Benchmark for C14H8N2 (C2/c)

### Volume
| source | value | notes |
|---|---|---|
| r2SCAN+rVV10 | 9.93 Å³/atom | calculated |
| measured | 10.55 Å³/atom | 173 K, diffraction |
| measured | 10.88 Å³/atom | 223 K, diffraction |